Simulation summary

* Ni3Co3Ga2 (space group Pmmm), +2.4% biaxial strain in the (001) plane: HSE06 (remark: doubtful: the cell isn't fully relaxed) mean atomic volume 12.0 A^3/atom
* Co2SiGe (space group P2_1): PBEsol mean atomic volume 11.2 A^3/atom
* Mg2SnSe4 (space group Fd-3m), (001) in-plane biaxial strain of +0.8%: HSE06 mean atomic volume 24.8 A^3/atom
* Ga4NAs3 (space group Cm), under 10 GPa: r2SCAN mean atomic volume 17.8 A^3/atom
* SiPd2 (space group I4/mmm): r2SCAN mean atomic volume 14.0 A^3/atom; vs measured: SiPd2 (P-62m): volume 13.94 Å³/atom (diffraction)
* Y3CuSe6 (space group P-1), +2% axial strain in the [001] direction: PBEsol mean atomic volume 24.2 A^3/atom
* Ca3Al3Sn2VO14 (space group P321): r2SCAN mean atomic volume 12.5 A^3/atom
* CaCuCl4 (space group I4/mcm): optPBE-vdW mean atomic volume 23.4 A^3/atom
* CaZnBiSb (space group I4/mmm), (100) in-plane biaxial strain of -1%: r2SCAN mean atomic volume 26.6 A^3/atom
* MnIrPt6 (space group I4/mmm): PET-OMat-S (machine-learned potential) mean atomic volume 15.3 A^3/atom
* TaW7 (space group C2/m), -0.8% axial strain in the [100] direction: SevenNet-0 (machine-learned potential) mean atomic volume 16.4 A^3/atom
* HfSn2SiO8 (space group Immm): SevenNet-0 (machine-learned potential) mean atomic volume 11.5 A^3/atom
* Ba2Ag2Zn4GaPb (space group C2), -1.6% uniaxial strain along [010]: PBEsol mean atomic volume 23.0 A^3/atom
* Mn3FeSn2F12 (space group C2): PBEsol mean atomic volume 14.7 A^3/atom
* Lu2Mo2C3 (space group C2/m): PET-OMat-S (machine-learned potential) mean atomic volume 14.2 A^3/atom
* Ni2P (space group P42/mnm): r2SCAN mean atomic volume 13.6 A^3/atom; vs measured: Ni2P (P-62m): volume 11.17 Å³/atom (diffraction)
* CoPd3Fe3 (space group R3m): EAM (force field) mean atomic volume 13.0 A^3/atom
* Ba3Ti2O7 (space group Imm2): PBEsol mean atomic volume 14.1 A^3/atom
* rhombohedral LAO, (10-10) in-plane biaxial strain of +2%: HSE06 mean atomic volume 11.1 A^3/atom; vs measured: unstrained LaAlO3 (R-3c): volume 11.05 Å³/atom (diffraction)
* Mo2PtS6 (space group P-3m1): r2SCAN+rVV10 mean atomic volume 18.5 A^3/atom
* h-TiAl2, (100) in-plane biaxial strain of +0.75%: N12 mean atomic volume 15.6 A^3/atom; vs measured: unstrained TiAl2 (Cmmm): volume 16.09 Å³/atom (diffraction)
* SrTe3 (space group P-42_1m), under 0.5 GPa: SevenNet-0 (machine-learned potential) (remark: doubtful) mean atomic volume 33.1 A^3/atom
* NiWSb2 (space group P6_3/mmc): PET-OMat-S (machine-learned potential) mean atomic volume 19.0 A^3/atom
* NaBiS2 (space group P4/mmm): PET-MAD-S 1.6+D3(BJ) (machine-learned potential) mean atomic volume 22.4 A^3/atom